{"formula": "In4GaBAs6", "sg": "Cm", "xc": "PET-OMAD-S (machine-learned potential)", "polycrystalline shear modulus in the Voigt-Reuss-Hill approximation [GPa]": 29.15, "Hill Young's modulus E_H [GPa]": 75.50, "Hill-averaged Poisson ratio": 0.295, "empirically estimated Vickers hardness [GPa]": 4.402, "longitudinal acoustic velocity (polycrystalline average) [km/s]": 4.235, "S-wave velocity of the polycrystalline material [km/s]": 2.284}
{"formula": "Cd3Hg3S5Se", "sg": "P3m1", "xc": "Stillinger-Weber (force field)", "polycrystalline shear modulus in the Voigt-Reuss-Hill approximation [GPa]": 30.35, "Hill Young's modulus E_H [GPa]": 78.42, "elastic tensor component C11 [GPa]": 106.2, "elastic tensor component C12 [GPa]": 43.25, "elastic tensor component C13 [GPa]": 39.14, "elastic tensor component C33 [GPa]": 110.1}
{"formula": "AuAsS", "sg": "Pnma", "xc": "MACE-MPA-0 (machine-learned potential)", "remark": "doubtful: it relaxed to a cell whose proportions differ from the given one's by over 8%", "polycrystalline shear modulus in the Voigt-Reuss-Hill approximation [GPa]": 10.34, "Hill Young's modulus E_H [GPa]": 28.46, "Hill-averaged Poisson ratio": 0.377, "longitudinal acoustic velocity (polycrystalline average) [km/s]": 2.749, "S-wave velocity of the polycrystalline material [km/s]": 1.221, "Debye temperature from elastic constants [K]": 141.7}
{"formula": "rock-salt YBi", "sg": "Fm-3m", "xc": "PET-OMat-S (machine-learned potential)", "polycrystalline shear modulus in the Voigt-Reuss-Hill approximation [GPa]": 26.23, "Hill Young's modulus E_H [GPa]": 67.20, "elastic tensor component C11 [GPa]": 119.5, "elastic tensor component C12 [GPa]": 16.89, "elastic tensor component C44 [GPa]": 16.15, "Hill-averaged Poisson ratio": 0.281}
{"formula": "ordered HgS0.25Se0.75", "sg": "Cm", "xc": "PET-MAD-S 1.6 (machine-learned potential)", "polycrystalline shear modulus in the Voigt-Reuss-Hill approximation [GPa]": 13.55, "Hill Young's modulus E_H [GPa]": 37.14, "Hill-averaged Poisson ratio": 0.371, "longitudinal acoustic velocity (polycrystalline average) [km/s]": 2.928, "S-wave velocity of the polycrystalline material [km/s]": 1.327, "Debye temperature from elastic constants [K]": 145.1}
{"formula": "ordered Si0.5Ge0.5", "sg": "Pmm2", "xc": "GFN1-xTB (tight binding)", "polycrystalline shear modulus in the Voigt-Reuss-Hill approximation [GPa]": 37.94, "Hill Young's modulus E_H [GPa]": 97.62}
{"formula": "InGa2N3", "sg": "P63mc", "xc": "PBE", "polycrystalline shear modulus in the Voigt-Reuss-Hill approximation [GPa]": 78.54, "Hill Young's modulus E_H [GPa]": 200.1, "elastic tensor component C11 [GPa]": 255.5, "elastic tensor component C12 [GPa]": 95.66, "elastic tensor component C13 [GPa]": 79.77}
{"formula": "SnSi3C2Ge2", "sg": "Cm", "xc": "SevenNet-l3i5 (machine-learned potential)", "remark": "doubtful: it relaxed to a cell whose proportions differ from the given one's by over 8%", "polycrystalline shear modulus in the Voigt-Reuss-Hill approximation [GPa]": 40.75, "Hill Young's modulus E_H [GPa]": 107.8}
{"formula": "yttrium indium oxide (YInO3)", "sg": "R32", "xc": "SevenNet-0 (machine-learned potential)", "polycrystalline shear modulus in the Voigt-Reuss-Hill approximation [GPa]": 55.01, "Hill Young's modulus E_H [GPa]": 146.3, "elastic tensor component C11 [GPa]": 236.8, "elastic tensor component C12 [GPa]": 125.8, "elastic tensor component C13 [GPa]": 100.7, "elastic tensor component C33 [GPa]": 181.6}
{"formula": "ordered ZnS0.75Se0.25", "sg": "P3m1", "xc": "Stillinger-Weber (force field)", "polycrystalline shear modulus in the Voigt-Reuss-Hill approximation [GPa]": 28.48, "Hill Young's modulus E_H [GPa]": 76.75, "elastic tensor component C11 [GPa]": 120.3, "elastic tensor component C12 [GPa]": 64.04, "elastic tensor component C13 [GPa]": 63.23, "elastic tensor component C33 [GPa]": 133.9}
{"formula": "Ag2CuAl", "sg": "I-4m2", "xc": "PET-MAD-S 1.6 (machine-learned potential)", "polycrystalline shear modulus in the Voigt-Reuss-Hill approximation [GPa]": 22.57, "Hill Young's modulus E_H [GPa]": 63.15, "elastic tensor component C11 [GPa]": 110.3, "elastic tensor component C12 [GPa]": 105.0, "elastic tensor component C13 [GPa]": 94.98, "elastic tensor component C33 [GPa]": 129.5}
{"formula": "CoAuPb4", "sg": "I422", "xc": "MACE-MPA-0 (machine-learned potential)", "polycrystalline shear modulus in the Voigt-Reuss-Hill approximation [GPa]": 13.92, "Hill Young's modulus E_H [GPa]": 38.79, "elastic tensor component C11 [GPa]": 81.89, "elastic tensor component C12 [GPa]": 50.71, "elastic tensor component C13 [GPa]": 47.83, "elastic tensor component C33 [GPa]": 87.52}
{"formula": "rock-salt chromium nitride", "xc": "AM05", "remark": "not the ground state; doubtful", "polycrystalline shear modulus in the Voigt-Reuss-Hill approximation [GPa]": 110.3, "Hill Young's modulus E_H [GPa]": 289.9, "elastic tensor component C11 [GPa]": 525.3, "elastic tensor component C12 [GPa]": 127.5, "elastic tensor component C44 [GPa]": 72.66, "Hill-averaged Poisson ratio": 0.314, "experiment": "Young's modulus = 400 GPa (B1-NaCl); CrN (Fm-3m): C11 = 540 GPa (film, X-ray diffraction strain analysis of a polycrystalline coating), Poisson's ratio = 0.22 (film)"}
{"formula": "Mg2Zn5O7", "sg": "R3m", "xc": "MACE-MPA-0 (machine-learned potential)", "polycrystalline shear modulus in the Voigt-Reuss-Hill approximation [GPa]": 43.93, "Hill Young's modulus E_H [GPa]": 118.1, "elastic tensor component C11 [GPa]": 203.2, "elastic tensor component C12 [GPa]": 96.26, "elastic tensor component C13 [GPa]": 79.84, "elastic tensor component C33 [GPa]": 214.5}
{"formula": "Ga2AlBN4", "sg": "P3m1", "xc": "PET-OMAD-S (machine-learned potential)", "polycrystalline shear modulus in the Voigt-Reuss-Hill approximation [GPa]": 76.06, "Hill Young's modulus E_H [GPa]": 203.7, "elastic tensor component C11 [GPa]": 292.0, "elastic tensor component C12 [GPa]": 194.6, "elastic tensor component C13 [GPa]": 118.2, "elastic tensor component C33 [GPa]": 460.4}
{"formula": "Li2BiAsF12", "sg": "P-1", "xc": "PBE", "polycrystalline shear modulus in the Voigt-Reuss-Hill approximation [GPa]": 11.30, "Hill Young's modulus E_H [GPa]": 26.18}
{"formula": "PtRuNi2Si4", "sg": "Pm", "xc": "PET-OMat-S (machine-learned potential)", "polycrystalline shear modulus in the Voigt-Reuss-Hill approximation [GPa]": 86.21, "Hill Young's modulus E_H [GPa]": 223.2}
{"formula": "ordered InP0.6Sb0.4", "sg": "I-4m2", "xc": "PBEsol", "polycrystalline shear modulus in the Voigt-Reuss-Hill approximation [GPa]": 25.67, "Hill Young's modulus E_H [GPa]": 66.64, "elastic tensor component C11 [GPa]": 95.56, "elastic tensor component C12 [GPa]": 26.69, "elastic tensor component C13 [GPa]": 43.26, "elastic tensor component C33 [GPa]": 77.47}
{"formula": "TiCr2Ta3C6", "sg": "P3", "xc": "SevenNet-0 (machine-learned potential)", "polycrystalline shear modulus in the Voigt-Reuss-Hill approximation [GPa]": 44.59, "Hill Young's modulus E_H [GPa]": 124.2, "elastic tensor component C11 [GPa]": 236.2, "elastic tensor component C12 [GPa]": 176.2, "elastic tensor component C13 [GPa]": 144.0, "elastic tensor component C33 [GPa]": 344.4}
{"formula": "Sc2Ru3Fe3C2", "sg": "P-4m2", "xc": "PET-OMat-S (machine-learned potential)", "polycrystalline shear modulus in the Voigt-Reuss-Hill approximation [GPa]": 99.14, "Hill Young's modulus E_H [GPa]": 248.2, "elastic tensor component C11 [GPa]": 342.3, "elastic tensor component C12 [GPa]": 86.01, "elastic tensor component C13 [GPa]": 77.01, "elastic tensor component C33 [GPa]": 334.6}
{"formula": "GeSi5", "sg": "I-4m2", "xc": "PBEsol", "polycrystalline shear modulus in the Voigt-Reuss-Hill approximation [GPa]": 60.29, "Hill Young's modulus E_H [GPa]": 147.7, "elastic tensor component C11 [GPa]": 177.9, "elastic tensor component C12 [GPa]": 32.19, "elastic tensor component C13 [GPa]": 59.08}
{"formula": "Cd3Hg2S4Se", "sg": "R3m", "xc": "PET-OMat-S (machine-learned potential)", "polycrystalline shear modulus in the Voigt-Reuss-Hill approximation [GPa]": 16.46, "Hill Young's modulus E_H [GPa]": 44.44, "elastic tensor component C11 [GPa]": 76.50, "elastic tensor component C12 [GPa]": 37.97, "elastic tensor component C13 [GPa]": 33.01, "elastic tensor component C33 [GPa]": 82.69}
{"formula": "gallium antimonide-I", "xc": "PET-OMat-S (machine-learned potential)", "polycrystalline shear modulus in the Voigt-Reuss-Hill approximation [GPa]": 29.90, "Hill Young's modulus E_H [GPa]": 73.63, "elastic tensor component C11 [GPa]": 73.91, "elastic tensor component C12 [GPa]": 31.56, "elastic tensor component C44 [GPa]": 37.68, "Hill-averaged Poisson ratio": 0.231, "experiment": "shear modulus = 35.4 GPa (zincblende, isotropic polycrystal average), Young's modulus = 88 GPa (zincblende, isotropic polycrystal average), C11 = 88.5 GPa (ZnS type, single crystal, adiabatic), C12 = 40.23 GPa (single crystal, 300 K), C44 = 43.3 GPa (single crystal, 298 K, adiabatic), Poisson's ratio = 0.31 (zincblende)"}
{"formula": "cubic gallium nitride", "xc": "PET-OMAD-S (machine-learned potential)", "polycrystalline shear modulus in the Voigt-Reuss-Hill approximation [GPa]": 100.0, "Hill Young's modulus E_H [GPa]": 253.0, "elastic tensor component C11 [GPa]": 260.4, "elastic tensor component C12 [GPa]": 138.8, "elastic tensor component C44 [GPa]": 139.6, "experiment": "C11 = 285 GPa (4.7 K, picosecond acoustics); GaN (F-43m): Young's modulus = 293 GPa (film, Berkovich nanoindentation), C12 = 149 GPa (film, 515 nm, 295 K, surface Brillouin scattering), C44 = 157.7 GPa (film, 515 nm, 295 K, surface Brillouin scattering); GaN (P63mc): shear modulus = 118 GPa"}